Calculated properties

compound  space group  theory  remark  result  observed
K2NaCoCl6  C2/m  HSE06  -  computed Eg (direct) 3.56 eV  -
ReSeS  F-43m, cubic  r²SCAN+rVV10  -  computed Eg (direct) 1.22 eV  ReSeS (alloy, P-1): optical gap = 1.39 eV (exciton peak in optical absorption)
FeCuRb2Cl6  I4/mmm, tetragonal  r²SCANh  -  computed Eg (direct) 1.41 eV; calculated density 3.48 g/cc  -
Pd3Se2S4  C2/c, monoclinic  HSE06  -  computed Eg (direct) 2.02 eV  -
Bi4PbTe4S3  P-3m1, trigonal  HSE06  -  computed Eg (direct) 0.69 eV  -
K2SiP2  Ibam, orthorhombic  HSE06  -  computed Eg (direct) 2.55 eV  -
IrBrCl2  C2/m, monoclinic  HSE06  -  computed Eg (direct) 3.04 eV  -
BCT-ZnO  -  HSE06  -  computed Eg (direct) 2.54 eV  ZnO (hexagonal, P63mc): band gap = 3.35 eV
Na2ZnS2  Ibam  HSEsol  -  computed Eg (direct) 3.50 eV; calculated density 2.83 g/cc; decomposition energy (negative if stable) 10 meV per atom  -
MnO  Pmn21, orthorhombic  r2SCAN  -  computed Eg (direct) 0.81 eV  -
Rb3LiPd2O4  P2/m  HSE06  -  computed Eg (direct) 2.60 eV  -
PtRuZr2Sb2  R3m, rhombohedral  HSE06  -  computed Eg (direct) 2.03 eV  -
Ho2S3  R-3c, rhombohedral  HSE06  4f levels left out  computed Eg (direct) 3.67 eV  Ho2S3 (monoclinic, P21/m): band gap = 2.58 eV
Tl2O3  Fddd, orthorhombic  HSE06  -  computed Eg (direct) 0.61 eV  Tl2O3 (Ia-3): band gap = 1.4 eV
HgTlLi3Se3  P2221, orthorhombic  HSE06  -  computed Eg (direct) 1.78 eV  -
AuPbF8  P-1, triclinic  HSE06  -  computed Eg (direct) 2.40 eV; calculated density 5.56 g/cc; decomposition energy (negative if stable) 61 meV per atom  -
Li2GeO3  C2/m, monoclinic  r2SCAN  -  computed Eg (direct) 5.50 eV  Li2GeO3 (Cmc21): optical gap = 6.0 eV
HfLaSbO6  P312, trigonal  HSE06  -  computed Eg (direct) 5.30 eV; calculated density 6.86 g/cc; decomposition energy (negative if stable) 31 meV per atom  -
K2B2S3O13  C2, monoclinic  HSE06  -  computed Eg (direct) 7.83 eV  -
IrTeI  P-3m1, trigonal  r²SCAN+rVV10  -  computed Eg (direct) 1.18 eV  -
Cr3F7  C2/m  r²SCAN+U  -  computed Eg (direct) 2.05 eV  -
MoLiRb2Cl6  R3, rhombohedral  r²SCAN+U+rVV10  -  computed Eg (direct) 3.50 eV  -
ScAuO2  R-3m, rhombohedral  r²SCANh  -  computed Eg (direct) 2.90 eV; calculated density 8.28 g/cc; decomposition energy (negative if stable) 10 meV per atom  -
BeCaLi2N2  P21, monoclinic  r2SCAN  -  computed Eg (direct) 1.81 eV  -
ThLi2N2  P-3m1, trigonal  HSE06  -  computed Eg (direct) 3.47 eV  -
KSiBO4  C2, monoclinic  HSE06  -  computed Eg (direct) 6.90 eV; calculated density 2.79 g/cc; decomposition energy (negative if stable) 18 meV per atom  -
HoO2H  Pmn21, orthorhombic  HSE06  4f levels left out  computed Eg (direct) 5.82 eV  -
GaBa2O3Cl  P4/nmm, tetragonal  HSE06  -  computed Eg (direct) 3.82 eV  -
CsMgFeSe2S  Cmcm  HSE06  -  computed Eg (direct) 2.24 eV  -
Ag2PdCl6  P-31m  HSE06  -  computed Eg (direct) 1.30 eV  -
CrCs2O3  Cmcm, orthorhombic  r²SCAN+U  -  computed Eg (direct) 1.52 eV  -
Hg2SO4  P2/c, monoclinic  r²SCAN+rVV10  -  computed Eg (direct) 3.15 eV  -